{"formula": "triclinic WO2F2", "sg": "P-1", "xc": "r2SCAN+rVV10", "calculated VBM–CBM gap [eV]": 2.6}
{"formula": "NaMg2AlTe4", "sg": "I-42m", "xc": "HSE06", "calculated smallest valence-to-conduction band separation at the same k-point [eV]": 3.11, "calculated electronic band gap Eg with SOC included [eV]": 2.88}
{"formula": "monoclinic CsRb(SH)(SeH)", "sg": "P2_1", "xc": "derived from HSE06, and from the study of self-trapping (r2SCAN+rVV10, with the carrier's self-interaction removed), with any spin-orbit correction", "calculated separation of the self-trapped hole level from the CBM (any SOC correction included in the gap) [eV]": 1.72}
{"formula": "tetragonal Ti4NiCd4", "sg": "I4/mmm", "xc": "r2SCAN", "modulus of rigidity [GPa]": 40, "elastic modulus (E) [GPa]": 106}
{"formula": "tetragonal SmRh2Ge2 (001) surface", "sg": "I4/mmm", "case": "alternative slab cut", "xc": "r2SCAN", "work function [eV]": 2.5}
{"formula": "Ba2CdSnO5", "sg": "Ima2", "xc": "r2SCAN", "modulus of rigidity [GPa]": 46, "elastic modulus (E) [GPa]": 118}
{"formula": "monoclinic Ag2HgGeS4", "sg": "Pc", "experiment": "Ag2HgGeS4 (orthorhombic): density 5.629 g/cm³ (calculated from X-ray cell)", "xc": "HSE06", "calculated smallest valence-to-conduction band separation at the same k-point [eV]": 1.58, "calculated electronic band gap Eg with SOC included [eV]": 1.57, "theoretical density [g/cm³]": 5.47, "E_hull (compound itself excluded from the hull) [meV/atom]": -15}
{"formula": "monoclinic LaPO4", "sg": "P2_1/c", "experiment": "volume 12.79 Å³/atom (diffraction)", "xc": "r2SCAN", "cell volume per atom [Å3/atom]": 13}